Within DFT-r2SCAN, zinc blende ZnS [F4̄3m] (+1% [110] uniaxial strain) is found to have an average lattice thermal conductivity at 300 K of 33.53 W/(m·K) and a directionally averaged lattice thermal conductivity at 300 K without isotope scattering of 37.43 W/(m·K). In the lab, unstrained ZnS (F-43m) shows a thermal conductivity of 27 W/(m K) (m-ZnS grade).
inverse spinel magnesium orthostannate [Imma] was studied in PET-OMAD-S+D3(BJ) (machine-learned potential), where its average lattice thermal conductivity at 300 K equals 24.09 W/(m·K) and its directionally averaged lattice thermal conductivity at 300 K without isotope scattering equals 25.22 W/(m·K).
Within PET-OMAD-S+D3(BJ) (machine-learned potential), AlCu₂GaS₄ [I4̄] is found to have an average lattice thermal conductivity at 300 K of 8.468 W/(m·K), a phonon thermal conductivity κph in the plane normal to c at 300 K of 8.495 W/(m·K), a phonon thermal conductivity along the c-axis at 300 K of 8.415 W/(m·K) and a directionally averaged lattice thermal conductivity at 300 K without isotope scattering of 8.537 W/(m·K).
Within DFT-r2SCAN, zinc blende ZnTe (-0.5% equibiaxial strain in (001)) is found to have an average lattice thermal conductivity at 300 K of 20.55 W/(m·K), a phonon thermal conductivity κph in the plane normal to c at 300 K of 20.50 W/(m·K), a phonon thermal conductivity along the c-axis at 300 K of 20.64 W/(m·K) and a directionally averaged lattice thermal conductivity at 300 K without isotope scattering of 21.49 W/(m·K). In experiments on unstrained ZnTe (F-43m), the thermal conductivity is 18 W/(m K) (300 K) and the thermal conductivity is 0.18 W/(cm K) (300 K, lattice part).
Within PET-OMat-S (machine-learned potential), chalcopyrite magnesium silicon nitride [I4̄2d] (+3% [110] uniaxial strain) is found to have an average lattice thermal conductivity at 300 K of 42.91 W/(m·K), a phonon thermal conductivity κph in the plane normal to c at 300 K of 45.65 W/(m·K), a phonon thermal conductivity along the c-axis at 300 K of 37.43 W/(m·K) and a directionally averaged lattice thermal conductivity at 300 K without isotope scattering of 45.05 W/(m·K). Measurements on unstrained MgSiN2 (Pna21) find a thermal conductivity of 23 W/(m K) (polycrystal, 300 K), a thermal conductivity of 23 W/(m K) (ceramic, 300 K) and a thermal conductivity of 21.9 W/(m K) (ceramic).
ordered AlSb₀.₅As₀.₅ [P4̄m2] (superlattice, 4/4 stacking) was studied in DFT-PBEsol, where its average lattice thermal conductivity at 300 K equals 22.87 W/(m·K), its phonon thermal conductivity κph in the plane normal to c at 300 K equals 26.80 W/(m·K), its phonon thermal conductivity along the c-axis at 300 K equals 15.01 W/(m·K) and its directionally averaged lattice thermal conductivity at 300 K without isotope scattering equals 23.10 W/(m·K).
tetragonal strontium molybdate(VI) was studied in PET-MAD-S 1.6 (machine-learned potential), where its average lattice thermal conductivity at 300 K equals 3.630 W/(m·K), its phonon thermal conductivity κph in the plane normal to c at 300 K equals 3.917 W/(m·K), its phonon thermal conductivity along the c-axis at 300 K equals 3.055 W/(m·K) and its directionally averaged lattice thermal conductivity at 300 K without isotope scattering equals 3.688 W/(m·K). Experiment gives it a thermal conductivity of 4.2 W/(m K) (tetragonal, single crystal, along c, 300 K), a thermal conductivity of 4.2 W/(m K) (in the basal plane, 300 K) and a thermal conductivity of 4.16 W/(m K) (along c, 295 K, quoted from Flournoy and Brixner 1965).